Computed values

formula & symmetry & system & experimental value & theory & remark & E_vac − E_CBM [eV] \\
\hline
ordered Ge0.25Si0.75 (11-20) surface & R3m & 11.6 Å film, hydrogen-capped & - & DFT (r2SCAN) & - & 3.54 \\
thortveitite-type magnesium pyroarsenate (110) surface & - & 10.4 Å film & - & PBE+D3 & - & 4.11 \\
akimotoite (magnesium metasilicate) & - & (10-11)-oriented surface, 11.7 Å film & - & PBE+D3(BJ) & - & 2.08 \\
ordered GaAs0.8Sb0.2 (100) surface & Imm2 & 8.2 Å film & - & PBE+D3 & - & 3.91 \\
lithium aluminate (001) surface & P41212 & 7.9 Å film & - & PBEsol+D3 & - & 2.58 \\
zinc-blende gallium phosphide (110) surface & - & 5.8 Å film & electron affinity 3.74 eV ((110) face, photoemission ionisation energy less the band gap) & hybrid DFT (HSE06) & - & 4.72 \\
alpha-V2O5 & Pmmn & (010) surface, 17.5 Å film & V2O5 (Pmmn): electron affinity 6.46 eV & DFT (PBEsol) & - & 5.63 \\
AlCu3In2O6 (010) surface & C2/m & 4.8 Å film & - & DFT (LDA) & - & 4.50 \\
zinc-blende indium antimonide (110) surface & - & 9.1 Å film & electron affinity 4.59 eV (single crystal, (110) face, photoelectric threshold minus gap) & RPBE & - & 3.45 \\
magnesium tantalate (010) surface & Pmn21 & 11.0 Å film & - & DFT (PBEsol) & - & 3.64 \\
Br5ClGeHg & - & two-dimensional structure & - & DFT (PBEsol) & doubtful & 5.32 \\
Sr2ZrTiO6 & I4/m & (100) surface, 11.2 Å film & - & DFT (PBE) & - & 3.12 \\
MgNb2O6 & P-421m & (100) surface, 7.1 Å film & - & DFT (PBE) & - & 4.87 \\
1T-tin diselenide & P-3m1 & two-dimensional structure, 1 layer & SnSe2 (P-3m1): electron affinity 5.18 eV (n-type) & vdW-DF-cx & - & 5.33 \\
SnGeBi4Te8 & C2/m & sheet, 2 layers & - & DFT (LDA) & - & 4.59 \\
GaAlN2 & P3m1 & (11-20) surface, 6.3 Å film & - & DFT (PBEsol) & - & 3.65 \\
ZnSnSb2 & I-42d & (110) surface, 8.9 Å film & - & DFT (r2SCAN) & - & 4.48 \\
ordered InP0.5Sb0.5 & - & slab model of the (11-20) surface, about 9 Å thick ({110} on the underlying cubic axes), with Bi for the outermost Sb & - & DFT (PBE) & - & 3.82 \\
KNaI2 & R-3m & (11-20) surface, 9.4 Å film & - & HSEsol & - & 1.89 \\
GaInSTe (100) surface & Pmn21 & 4.1 Å film & - & HSE06@PBE & - & 4.64 \\
hafnium oxide (100) surface & P42/nmc & 8.9 Å film & HfO2 (phase not stated): electron affinity 2.7 eV & vdW-DF-cx & - & 1.75 \\
Hg3Zn2SeTe4 & Cm & (010) surface, 4.5 Å film & - & DFT (r2SCAN) & - & 3.66 \\
ZnS & - & (10-10) film, about 10 Å thick, with Te for the outermost S & - & DFT (r2SCAN) & - & 3.23 \\
AlInO3 (11-20) surface & R3c & 10.3 Å film & - & PBE+D3 & - & 4.86 \\
ordered W0.5Mo0.5Se2 & C2/m & two-dimensional structure, 2 layers & - & vdW-DF-C09 & - & 4.08 \\
SSe5Sn3 & Cm & two-dimensional structure, 2 layers & - & PBE+D3(BJ) & doubtful & 5.21 \\
Al2GaInO6 (10-10) surface & P-3m1 & 8.2 Å film & - & DFT (PBE) & - & 4.30 \\
HSi & P-3m1 & two-dimensional structure, 4 layers & - & r2SCAN+rVV10 & - & 3.02 \\
Hf4Se3S5 & Cm & sheet, 1 layer & - & r2SCAN+rVV10 & - & 5.09 \\
boron phosphide & - & two-dimensional structure & - & DFT (PBEsol) & - & 4.30 \\
HfSiO4 & I41/amd & (110) surface, 7.0 Å film & - & HSE06@PBE & - & 3.14 \\
InGaO3 & R-3 & (0001) surface, 19.1 Å film & - & DFT (PBEsol) & - & 4.76 \\